Calculated properties

We ran r2SCAN on Hf₃N₂ (space group R3m, #160) and found that its mean density of states in a window of roughly ±0.2 eV centred on EF is 0.521 states/eV per atom.

When Ni₂RhMo (space group P3m1, #156) is calculated with MS2, the mean density of states in a window of roughly ±0.2 eV centred on EF is 1.295 states/eV per atom and the mean Fermi velocity ⟨vF⟩ is 2.620 10⁵ m/s.

We ran PBE on MoTiCN (space group P3m1, #156) (under uniaxial strain of -0.5% in the [0001] direction) and found that its computed bandgap energy is 0.00 eV.

When PdCo (space group P6̄m2, #187) (ε = +1.5% along [0001], all other strain components zero) is calculated with PBE, the mean density of states in a window of roughly ±0.2 eV centred on EF is 1.083 states/eV per atom, the mean Fermi velocity ⟨vF⟩ is 3.240 10⁵ m/s, the spin polarization P close to the Fermi level is -74.52 %, the largest on-site spin moment is 2.056 μB, the strain-induced change in total energy is 3.173 meV atom⁻¹ and the σ (uniaxial, tension positive) is 4.834 GPa. Measurements on unstrained PdCo (alloy, Fm-3m) find an ordered moment of 2 μB (for Co, neutron diffuse scattering).